Computed values

tetragonal BrIO8Rb2 [I-4m2, tetragonal], fixed Cs2O8IBr cell; DD-r²SCANH; theoretical band gap Eg 7.43 eV
orthorhombic AlNbO6Pb2 [Amm2, orthorhombic], fixed ScPb2NbO6 cell; HSE06; theoretical band gap Eg 3.51 eV
ilmenite cadmium titanium oxide, at 6 GPa; PBEsol; theoretical band gap Eg 3.06 eV [expt.: CdTiO3 (R-3): band gap = 3.98 eV (film, 125.07 nm, UV-Vis transmission)]
cubic Ge2O6PbSr [Fm-3m, cubic], ε_[111] = +1.5%, uniaxial; vdW-DF3-opt2; theoretical band gap Eg 0.00 eV